Computed values

Compound, Space group, System, Method, Remark, Result, experiment
beta-cristobalite SiO2, I-42d, +1.5% biaxial strain in the (100) plane, hybrid DFT (HSE06), -, "computed smallest direct gap 7.410 eV; energy relative to the unstrained cell 1.853 meV/atom; mean in-plane stress, positive in tension 1.603 GPa", "unstrained SiO2 (P42/mnm): optical gap 8.75 eV (single crystal, 290 K, optical absorption threshold)"
cubic Be5Pt, No. 216, -2.4% biaxial strain in the (001) plane, HSE12, -, computed smallest direct gap 1.167 eV, -
InS, Pnnm, "+1.6% biaxial strain in the (001) plane, other dimensions held", TASK, doubtful: the result may owe much to the strain of another method's geometry, computed smallest direct gap 2.561 eV, "unstrained InS (orthorhombic, Pnnm): smallest direct gap 2.58 eV (single crystal, 10 K, optical absorption)"
trigonal GeSi5C6, No. 157, on the lattice of SnSi5C6, DFT-PBEsol, -, computed smallest direct gap 2.297 eV, -
tetragonal silver tetraiodocadmate, No. 111, -, hybrid DFT (HSE06), -, computed smallest direct gap 2.824 eV, -
WMo3S8, P-6m2, +1.12% shear strain between [1-100] and [0001], HISS, -, computed smallest direct gap 1.931 eV, -
tetragonal Ag2AuTlTiSe4, No. 111, -, hybrid DFT (HSE06), -, computed smallest direct gap 2.449 eV, -
ceria (CeO2), Fm-3m, -, r2SCANh, -, computed smallest direct gap 3.209 eV, "smallest direct gap 3.37 eV (fluorite, powder, diffuse reflectance)"
orthorhombic BAlAs2, No. 25, -1.5% biaxial strain in the (001) plane, DFT (r2SCAN), -, computed smallest direct gap 0.581 eV, -
Rb2HfIBr5, I4mm, +0.75% shear strain between [110] and [001], hybrid DFT (HSE06), -, computed smallest direct gap 3.792 eV, -
trigonal MgBeZn2S4, No. 156, -, hybrid DFT (HSE06), -, computed smallest direct gap 3.928 eV, -
CdI2-type SiS2, P-3m1, -, hybrid DFT (HSE06), -, computed smallest direct gap 2.868 eV, -
tetragonal LiAgGa2S4, No. 121, +2.4% biaxial strain in the (001) plane, SCAN, -, computed smallest direct gap 1.641 eV, -
monoclinic InGa3P4, No. 6, -, evGW0@r2SCAN, -, computed smallest direct gap 2.067 eV, -
ZnO2, Pa-3, -, hybrid DFT (HSE06), -, computed smallest direct gap 4.601 eV, -
orthorhombic Ga2Al2P3As, No. 25, -, DFT (r2SCAN), -, computed smallest direct gap 1.875 eV, -
BeZn3Se3Te, R3m, -, hybrid DFT (HSE06), -, computed smallest direct gap 1.758 eV, -
anatase (titanium(IV) oxide), -, +4.5% shear strain between [001] and [100], DD-r2SCANH, -, computed smallest direct gap 4.298 eV, "unstrained TiO2 (anatase, I41/amd): smallest direct gap 3.98 eV (experiment quoted from earlier work)"
tetragonal Cd3HgTe4, No. 115, -, HSE06@PBE, -, computed smallest direct gap 1.043 eV, "Cd0.75Hg0.25Te (alloy, F-43m): optical gap 1.03 eV (film, electrodeposited, annealed at 300 C, optical absorption)"
monoclinic bismuth sulphide, No. 12, -, hybrid DFT (HSE06), -, computed smallest direct gap 1.284 eV, Bi2S3 (Pnma): smallest direct gap 1.7 eV (electrodeposited film)
monoclinic Ag2H6P2IBr, No. 6, -, hybrid DFT (HSE06), -, computed smallest direct gap 3.453 eV, -
rhombohedral PdCaF6, No. 148, -, DD-RSH-CAM, -, computed smallest direct gap 8.472 eV, -
monoclinic MgBi2S6, No. 12, -, B1WC, -, computed smallest direct gap 1.457 eV, -
B2NP, Pmn21, -1.5% uniaxial strain along [010], r2SCAN0, -, computed smallest direct gap 2.484 eV, -
cubic Cs2KLaF6, No. 225, -, PBE0, -, computed smallest direct gap 8.815 eV, -
orthorhombic boron monosulfide, No. 42, on the lattice of BSe, HSE06+D3, -, computed smallest direct gap 3.709 eV, -
wurtz-kesterite CZSiS, -, "+1.5% biaxial strain in the (001) plane, other dimensions held", hybrid DFT (HSE06), -, computed smallest direct gap 2.929 eV, "unstrained Cu2ZnSiS4 (wurtz-stannite, Pmn21): smallest direct gap 3.32 eV (300 K)"
CsRb2TlCl4, P2/m, -, hybrid DFT (HSE06), -, computed smallest direct gap 5.228 eV; shear modulus (Hill average) 7.31 GPa; Young's modulus (Hill average) 18.92 GPa; Poisson's ratio (Hill average) 0.293; longitudinal speed of sound in a polycrystal 2.651 km/s; transverse speed of sound in a polycrystal 1.434 km/s, -
rhombohedral In3Al2AsSb4, No. 160, -1.5% biaxial strain in the (0001) plane, r2SCAN+D4, doubtful: the gap is so narrow that the bands may be crossed or inverted, computed smallest direct gap 0.038 eV, -
trigonal Ti4STe7, No. 156, -, HISS+SOC, -, computed smallest direct gap 1.224 eV, -
β-selenious anhydride, No. 26, -, evGW@r2SCAN, -, computed smallest direct gap 6.657 eV, -
monoclinic K2AcLuSe4, No. 10, -, DSH, -, computed smallest direct gap 3.759 eV, -